PBE0 run on Zn2SeTe [P3m1] finished: calculated direct band gap = 1.835 eV; vs experiment: ZnSe0.5Te0.5 (alloy, F-43m): band gap 2.3 eV
r2SCAN run on Mn2CaSb2 [P-3m1, No. 164], under 2 GPa pressure finished: largest atomic spin magnetic moment = 4.189 μ_B; vs experiment: Mn2CaSb2 (P-3m1): ordered moment 3.38 μB (for Mn, by neutron diffraction, on a powder, where another study found 2.8 μB)
LDA run on RuMo [P-6m2, No. 187], biaxially strained by -1.2% in the (0001) plane finished: mean atomic volume = 13.8 Å³/atom
r2SCAN+D3(BJ) run on W2SSeTe2 [P3m1, No. 156] finished: mean atomic volume = 22.2 Å³/atom
r2SCAN run on TiCoPr2O6 [Fm-3m, No. 225] finished: magnetic moment per atom = 0.50 Bohr magnetons per atom
PBE run on Sr2ZrTiO6 [Pmm2] (remark: doubtful) finished: directionally averaged hole effective mass (harmonic mean) = 1.507 m₀
LDA run on PtVTe4 [P2/m, No. 10] finished: D(E) averaged from about 0.2 eV below to about 0.2 eV above E_F = 0.661 states/eV per atom, DOS spin polarization near E_F = 52.45 %, largest atomic spin magnetic moment = 1.585 μ_B
PBE run on PdNi6CuIn4 [Pmm2] finished: mean atomic volume = 16.5 Å³/atom
PBE run on hcp nickel finished: magnetic moment per atom = 0.66 Bohr magnetons per atom; vs experiment: Ni (Fm-3m): saturation moment per atom 0.6 μB (bulk value)
r2SCAN run on fluorite-type CoSi2 [Fm-3m] finished: mean atomic volume = 12.5 Å³/atom; vs experiment: volume 12.87 Å³/atom (diffraction)
PBEsol run on TiHf3S8, free-standing 2D crystal, biaxial in-plane strain ε = +1% finished: frequency of the lowest Γ-point optical mode (negative values denote imaginary frequencies) = -58.13 cm^-1
r2SCAN run on stannic oxide (SnO2) [P6_222, No. 180] finished: mean atomic volume = 22.7 Å³/atom; vs experiment: SnO2 (P42/mnm): volume 11.91 Å³/atom (diffraction)